DFT results

- MnFe2NiGe2 (space group P3m1): PBE DOS within ~0.2 eV of EF 0.820 states/eV per atom, spin polarization near the Fermi level -26.33 %, maximum spin magnetic moment on a single atom 2.588 μ_B
- RuNiAl3 (space group I4mm): PET-OMat-S (machine-learned potential) softest optical mode frequency at q = 0 (negative if unstable) 151.4 cm^-1
- CdFe2TiO6 (space group R3): PBE+U volume per atom 11.2 Å³ per atom
- PtNi7Ge2Si6 (space group Pm), +1.2% biaxial strain in the (010) plane: MACE-MPA-0 (machine-learned potential) volume per atom 13.0 Å³ per atom
- CdHgZnTe3 (space group Imm2), +1.5% biaxial strain in the (001) plane: CHGNet 0.3.0 (machine-learned potential) E_strain 0.411 meV atom⁻¹, mean in-plane normal stress in the tension-positive convention 0.137 GPa
- LaBiAl2O6 (space group P4/nbm): LDA (remark: doubtful: it includes the strain energy of another functional's geometry) total energy with respect to the I-42m-ordered phase 3.862 meV atom⁻¹
- Li3Ag (space group I4/mmm): PBE formation energy -0.14 eV atom⁻¹
- K5Cl3Br2 (space group R-3m), +3.6% shear strain between [0001] and [11-20]: WC directional harmonic mean hole mass ⟨1/mh*⟩⁻¹ 2.071 mₑ
- HfMnW (space group Imma): PBE DOS within ~0.2 eV of EF 0.668 states/eV per atom, spin polarization near the Fermi level 20.63 %, maximum spin magnetic moment on a single atom 1.084 μ_B
- K2NaGaAs2 (space group Ibam), -1% biaxial strain in the (001) plane: PBEsol a 6.634 Å, unit-cell edge length b 14.63 Å, c 6.575 Å, density 3.338 g/cc, mean NN distance 2.849 Å, shortest bond length from Na to its first coordination sphere 2.928 Å [observed: K2NaGaAs2 (Ibam): a = 6.733, b = 14.809, c = 6.574 Å (diffraction, on the paper's own axes); unstrained K2NaGaAs2 (Ibam): density 3.25 g/cm³ (X-ray density)]
- C3Si5 (space group P3m1): PBE formation energy 0.56 eV atom⁻¹
- SnSiO4 (space group C2), +1.5% biaxial strain in the (100) plane: SevenNet-l3i5 (machine-learned potential) E_strain 1.308 meV atom⁻¹, mean in-plane normal stress in the tension-positive convention 0.720 GPa
- CoPt2NiSi4 (space group Pm): PBE a 5.373 Å, unit-cell edge length b 3.428 Å, c 5.907 Å, density 9.466 g/cc, mean NN distance 2.326 Å, conventional unit cell angle β 90.15 deg
- ScCrB2 (space group P63/mmc): PBE a 3.316 Å, c 9.754 Å
- YGaAl2N4 (space group P-42m), +1% uniaxial strain along [001]: PBEsol volume per atom 12.4 Å³ per atom
- Ta2O5 (space group I4/mmm): MS2 volume per atom 18.8 Å³ per atom [observed: Ta2O5 (Pmmm): volume 12.73 Å³/atom (diffraction)]